Q: What does r2SCAN give for La2PtNi3 (R-3m)?
A: The density ρ is 10.38 g/cm^3, the mean nearest-neighbour distance is 2.780 Å, the a is 5.249 Å, the lattice parameter c is 13.06 Å and the mean bond length between the La site and its 16 nearest neighbours is 3.128 Å.

Task: estimate the PBEsol result for AuAgCu2In2 (P3m1).
Answer: formation energy per atom 0.00 eV per atom

Q: What does HSE06+D3 give for AlSCl (R3m) (+0.8% uniaxial strain along [11-20])?
A: The volume per atom is 24.0 Å³ per atom.

Task: estimate the MACE-MPA-0 (machine-learned potential) result for InB3P2Sb2 (Cmm2) (remark: doubtful: it relaxed to a cell whose proportions differ from the given one's by over 8%).
Answer: volume per atom 18.1 Å³ per atom

Task: estimate the rVV10 result for CuGa2S4 (P-3m1) (on the lattice of CrGa2S4).
Answer: K0 41 GPa

Task: estimate the PBEsol result for α-gallium sesquioxide (+2.4% (10-10) biaxial strain, out-of-plane dimension fixed).
Answer: me* 0.20 mₑ
As measured, Ga2O3 (alpha (corundum, rhombohedral), R-3c) has an electron mass of 0.316 m_e (film, along c, infrared ellipsometry).

Q: What does AM05 give for CoCrF6 (R-3)?
A: The theoretical bandgap energy is 0.00 eV.

Q: What does PBEsol give for Ca5Cd (C2/m)?
A: The volume per atom is 36.0 Å³ per atom.